crystal; symmetry; case; method; remark; result; measured
C12H6N2O2S; P2_1/c; P = 2 GPa; r²SCAN+D3(BJ); -; electron effective mass m* 3.98 m0; -
Fe2NiPdPt2; P4mm; -; PBEsol+SOC; -; "average DOS within approximately ±0.2 eV of the Fermi level 1.026 states/eV per atom; highest spin magnetic moment among all atomic sites 2.880 μB; magnitude of the largest atomic orbital magnetic moment 0.067 μB"; -
Ag2AlTe4Zn; Aem2; -; DFT-HSE06; doubtful: it includes the strain energy of another functional's geometry; ΔE_f -0.36 eV atom⁻¹; -
CPb6Si3; R3m; -; PET-MAD-S 1.6 (machine-learned potential); -; bulk modulus 45 GPa; -
VMo7; P4/mmm; -; PET-OMat-S (machine-learned potential); -; ΔE_f -0.05 eV atom⁻¹; -
barium monosulfide; P6_3/mmc; -; DFT-HSE06; -; theoretical E_gap 2.85 eV; BaS (Fm-3m): band gap = 3.88 eV
Zn3MgS4; Cmmm; -; DFT-r2SCAN; -; median optical transition energy E_med 5.771 eV; -
AuHgS; Cmcm; -; DFT-r2SCAN; -; theoretical E_gap 0.00 eV; -
PdPtBi2O8; P2/m; +1% biaxial strain in the (100) plane, other dimensions held; DFT-PBEsol; -; "average DOS within approximately ±0.4 eV of the Fermi level 0.432 states/eV per atom; energy relative to the unstrained structure 2.471 meV atom⁻¹; half-trace of the in-plane stress tensor (compression negative) 3.448 GPa"; -
TlPbI3; Cmcm; -; LAK; -; ΔE_f -1.01 eV atom⁻¹; -
Ag9Zn; Pmmm; -; r²SCAN+SOC; -; mean atomic volume 16.9 A^3/atom; -
Al3Au2Hf3Ir; P-62m; P = 4 GPa; DFT-r2SCAN; -; relative volume variation -2.293 %; -
C16H8F6O6S2; P-1; -; r²SCAN+D4; -; theoretical minimum direct energy gap 2.025 eV; -
CuGe2La2Ni; P-6m2; -1% (0001) biaxial strain; MACE-MPA-0 (machine-learned potential); -; "energy relative to the unstrained structure 1.671 meV atom⁻¹; half-trace of the in-plane stress tensor (compression negative) -1.238 GPa"; -
AlLu2NbO7; Cm; +0.8% (001) biaxial strain; DFT-PBEsol; -; "energy relative to the unstrained structure 0.980 meV atom⁻¹; half-trace of the in-plane stress tensor (compression negative) 1.569 GPa"; -
MoRu2Si3Zr3; Amm2; uniaxial ε_[001] = -1.5%, ε_⊥ = 0; DFT-PBEsol; -; "energy relative to the unstrained structure 4.260 meV atom⁻¹; uniaxial tensile stress (negative in compression) -5.648 GPa"; -
B2O6PbSr; R-3; -; DFT (LDA); -; theoretical minimum direct energy gap 2.758 eV; -
H3LiO2; C2/m; +0.75% (001) biaxial strain; HSE06+D3; -; "a-axis length 7.324 Å; cell length b 8.254 Å; cell length c 3.103 Å; ρ_calc 1.586 g/cm³; mean distance to the closest neighbouring atom 1.147 Å; distance from oxygen to the closest atom in its first coordination shell 0.967 Å"; "H3LiO2 (C2/m): a = 7.37, b = 8.26, c = 3.19 Å (diffraction, on the paper's own axes); unstrained H3LiO2 (monoclinic, C2/m): density = 1.51 g/cm³"
Li2SrGeSe4; I-42m; -; DFT-HSE06; -; mean atomic volume 24.2 A^3/atom; -
C2H8ClN5O; P-1; -4.5% [001] uniaxial strain; r²SCAN+D3(BJ); doubtful; harmonic mean of the directional hole effective masses 5.378 m0; -
Ag4Ga4Se7Te; P3m1; -; rev-vdW-DF2; -; "ρ_calc 5.591 g/cm³; mean distance to the closest neighbouring atom 2.553 Å; a-axis length 4.274 Å; cell length c 26.11 Å; average Ag-site bond length (4 nearest neighbors) 2.597 Å"; -
Be2S7Zn5; R3m; +3% (0001) biaxial strain; evGW0@r²SCAN; -; theoretical minimum direct energy gap 4.047 eV; -
Ni2In3; P-3m1; +1.5% uniaxial strain along [11-20]; DFT-HSE06; -; average DOS within approximately ±0.2 eV of the Fermi level 0.263 states/eV per atom; -
Cd3SeTe2; I4/mmm; -; PET-OMAD-S (machine-learned potential); without LO-TO splitting; highest phonon wavenumber at q = 0 (without LO–TO splitting) 139 cm⁻¹; -
strontium orthovanadate; C2; -0.8% (001) biaxial strain; SOGGA11; doubtful; electron effective mass m* 2.49 m0; -
CrPt2Al; P4/mmm; -; DFT-PBEsol; -; magnetization M 0.00 μ_B/atom; -
Au2CoNb; P4/mmm; -; DFT-PBEsol; -; "average DOS within approximately ±0.2 eV of the Fermi level 1.336 states/eV per atom; avg. Fermi velocity v_F 1.902 10⁵ m/s; spin polarization around the Fermi energy 41.00 %; highest spin magnetic moment among all atomic sites 1.105 μB"; -
C2SnZn2; Imm2; -; r²SCAN+rVV10; -; mean atomic volume 15.4 A^3/atom; -
Cd2O5U; C2/c; +1% (001) biaxial strain; DFT-PBEsol; -; "harmonic mean of the directional hole effective masses 2.117 m0; energy relative to the unstrained structure 0.836 meV atom⁻¹; half-trace of the in-plane stress tensor (compression negative) 0.953 GPa"; -
AlMgSbTe4; I-4; -; DFT-HSE06; -; mean atomic volume 35.2 A^3/atom; -
Pd6Si; P4/mmm; on the lattice of Au6Si; DFT (LDA); -; average DOS within approximately ±0.2 eV of the Fermi level 0.771 states/eV per atom; -
Se5Te3W4; Cm; uniaxial ε_[010] = +3.6%, ε_⊥ = 0; r²SCAN+D3(BJ); -; "mean distance to the closest neighbouring atom 2.575 Å; distance from tellurium to the closest atom in its first coordination shell 2.709 Å; distance from Te to its farthest first-shell neighbor 2.732 Å"; -